Calculated properties

EuLaO$_3$ in P3m1, #156 by MACE-MPA-0 (machine-learned potential) -> average volume per atom 16 A^3/atom
CrHfN$_3$Ti in Imm2, #44, biaxially strained by -1% in the (001) plane by PET-OMat-S (machine-learned potential) -> average volume per atom 10 A^3/atom
scandium mononitride in Fm$\bar{3}$m, #225, +1% [111] uniaxial strain by LDA -> average volume per atom 11 A^3/atom [experiment: unstrained ScN (Fm-3m): volume 10.94 Å³/atom (diffraction)]
CrO$_5$Pb$_2$ in C2/m, #12, -0.8% [100] uniaxial strain by r²SCAN -> average volume per atom 16 A^3/atom [experiment: unstrained CrO5Pb2 (C2/m): volume 16.09 Å³/atom (diffraction)]
aluminum in Fm$\bar{3}$m, #225, under 1.5 GPa by PBE -> average volume per atom 16 A^3/atom [experiment: Al (Fm-3m) at ambient pressure: volume 16.41 Å³/atom (diffraction)]
C$_2$SiZr in R3m, #160, under 7.5 GPa by MACE-MPA-0+D3(BJ) (machine-learned potential) -> average volume per atom 13 A^3/atom
VTaC2 in P2/m by LDA -> average volume per atom 10 A^3/atom
cristobalite-type aluminium phosphate in I$\bar{4}$, #82 by MACE-MPA-0 (machine-learned potential) -> average volume per atom 16 A^3/atom [experiment: AlPO4 (P3121): volume 12.89 Å³/atom (diffraction)]